Simulation summary

Experimentally, Al2BaGe2O8 (C2/c) has a volume of 15.11 Å³/atom (diffraction).
Task: estimate the r2SCAN result for Al$_2$BaGe$_2$O$_8$ in C2/c, #15.
Answer: atomic volume 15 Å^3/atom

Q: What does r2SCAN+U give for VLaF$_5$ in C2/c, #15?
A: The atomic volume is 17 Å^3/atom.

Q: What does r2SCAN+U give for CrZnF$_5$ in P2$_1$/c, #14?
A: The atomic volume is 12 Å^3/atom.

Task: estimate the r2SCAN result for TiV5W4 in P4/mmm.
Answer: atomic volume 15 Å^3/atom

Task: estimate the r2SCAN result for MnCu$_2$GeTe$_2$S$_2$ in C2, #5.
Answer: atomic volume 23 Å^3/atom

Task: estimate the r2SCAN result for Cu$_2$Gd$_2$O$_2$TeSe in P4mm, #99.
Answer: atomic volume 18 Å^3/atom

Task: estimate the r2SCAN result for PdNiSrAs$_2$ in I$\bar{4}$m2, #119.
Answer: atomic volume 19 Å^3/atom

Q: What does r2SCAN+rVV10 give for NbMoS4 in P-6m2?
A: The atomic volume is 19 Å^3/atom.

Task: estimate the r2SCAN result for ordered Ta$_{0.5}$Nb$_{0.5}$Fe$_2$ in F$\bar{4}$3m, #216.
Answer: atomic volume 14 Å^3/atom

Task: estimate the r2SCAN result for AgPt$_2$Ca$_6$ in Immm, #71.
Answer: atomic volume 29 Å^3/atom

In the lab, PdRb2I6 (Fm-3m) shows a volume of 38.87 Å³/atom (diffraction).
Task: estimate the r2SCAN+rVV10 result for PdRb$_2$I$_6$ in Fm$\bar{3}$m, #225.
Answer: atomic volume 38 Å^3/atom

Q: What does r2SCAN give for Ba2Ir2Ga in C2/c?
A: The atomic volume is 25 Å^3/atom.

Q: What does r2SCAN+U+rVV10 give for MoTlK$_2$Cl$_8$ in P2/m, #10?
A: The atomic volume is 29 Å^3/atom.

Task: estimate the r2SCAN result for AlAgAu$_2$ in Imm2, #44.
Answer: atomic volume 17 Å^3/atom

Q: What does r2SCAN+rVV10 give for C$_{16}$H$_{18}$AuCl$_2$NO$_2$ in P$\bar{1}$, #2?
A: The atomic volume is 10 Å^3/atom.

Q: What does r2SCAN give for AlTaZrC in P6$_3$mc, #186?
A: The atomic volume is 16 Å^3/atom.

Q: What does r2SCAN give for Zr2TiIr2 in Immm?
A: The atomic volume is 19 Å^3/atom.

Q: What does r2SCAN give for Ru$_4$Cu$_3$O$_{12}$ in Im$\bar{3}$, #204?
A: The atomic volume is 10 Å^3/atom.

Q: What does r2SCAN give for Au$_9$Pt$_4$Sc$_{11}$ in Cmmm, #65?
A: The atomic volume is 19 Å^3/atom.

Q: What does r2SCAN give for CaMg6Zn6 in P6/mmm?
A: The atomic volume is 19 Å^3/atom.

Measurements on C6H13Cl3CoN2 (P21) find a volume of 10.27 Å³/atom (293 K, diffraction).
Q: What does r2SCAN+rVV10 give for C6H13Cl3CoN2 in P21?
A: The atomic volume is 10 Å^3/atom.

Task: estimate the r2SCAN+rVV10 result for Ba8AuO2 in C2/m.
Answer: atomic volume 51 Å^3/atom

Q: What does r2SCAN give for YMg3Pd2 in P6/mmm?
A: The atomic volume is 20 Å^3/atom.

Task: estimate the r2SCAN result for LaRh2Sn2 in P4/nmm.
Answer: atomic volume 22 Å^3/atom